Calculated properties

alpha-MnS (Fm-3m), on the lattice of MnSe by SevenNet-0 (machine-learned potential) (remark: without LO-TO splitting) → highest optical phonon frequency at Γ 99 cm^-1; vs experiment: unstrained MnS (rock salt, Fm-3m): highest zone-centre phonon = 185 cm⁻¹ (infrared reflectance)
Ge3Si5 (P3m1, No. 156), -1% (0001) biaxial strain by Tersoff (force field) (remark: without LO-TO splitting) → highest optical phonon frequency at Γ 524 cm^-1